compound & symmetry & system & lab value & functional & remark & highest phonon wavenumber at q = 0 (without LO–TO splitting) [cm^-1] \\
\hline
SiGe & P21/m & - & Si0.5Ge0.5 (diamond-type random alloy, Fd-3m): highest zone-centre phonon 490 cm⁻¹ (film, 300 K, Raman scattering) & LDA & without LO-TO splitting & 496 \\
ordered ZnS$_{0.5}$Se$_{0.5}$ & R$\bar{3}$m, No. 166 & - & - & LDA & without LO-TO splitting & 244 \\
AlGaPAs & Pmm2, No. 25 & - & - & PBEsol & without LO-TO splitting & 431 \\
Ga6PN5 & P31m & +1.5% biaxial strain in the (0001) plane, other dimensions held & - & PBEsol & without LO-TO splitting & 620 \\
CuLi$_2$Sb & F$\bar{4}$3m, No. 216 & +2% biaxial strain parallel to (001) & - & PBEsol & without LO-TO splitting & 362 \\
HfVO4 & Pmn21 & - & - & PET-OMat-S (machine-learned potential) & without LO-TO splitting & 686 \\
Al3As2Sb & P3m1 & - & - & PET-OMAD-S (machine-learned potential) & without LO-TO splitting & 354 \\
InScYN$_3$ & I4mm, No. 107 & +1% biaxial strain parallel to (100) & - & PBEsol & without LO-TO splitting & 564 \\
GaCd$_2$CuS$_4$ & I$\bar{4}$2m, No. 121 & - & - & r2SCAN & without LO-TO splitting & 329 \\
Al$_6$N$_5$P & P$\bar{6}$m2, No. 187 & - & - & PET-OMat-S+D3(BJ) (machine-learned potential) & without LO-TO splitting & 1008 \\
YP & Fm$\bar{3}$m, No. 225 & - & - & PW91 & without LO-TO splitting & 240 \\
stibiocolumbite (SbNbO$_4$) & - & -0.5% biaxial strain parallel to (001) & - & PBEsol & without LO-TO splitting & 882 \\
CuAu-ordered In$_{0.5}$Ga$_{0.5}$Sb & P$\bar{4}$m2, No. 115 & - & - & RPBE & without LO-TO splitting & 184 \\
InSc$_5$N$_6$ & P2/m, No. 10 & +2% uniaxial strain parallel to [010] & - & MACE-MPA-0 (machine-learned potential) & without LO-TO splitting & 617 \\
c-BN & - & pressurized to 1.5 GPa & BN (zinc blende, F-43m) at ambient pressure: highest zone-centre phonon 1055 cm⁻¹ (UV Raman) & PBEsol & without LO-TO splitting & 1052 \\
Hf$_2$PbBaO$_6$ & Amm2, No. 38 & - & - & MACE-MPA-0+D3(BJ) (machine-learned potential) & without LO-TO splitting & 735 \\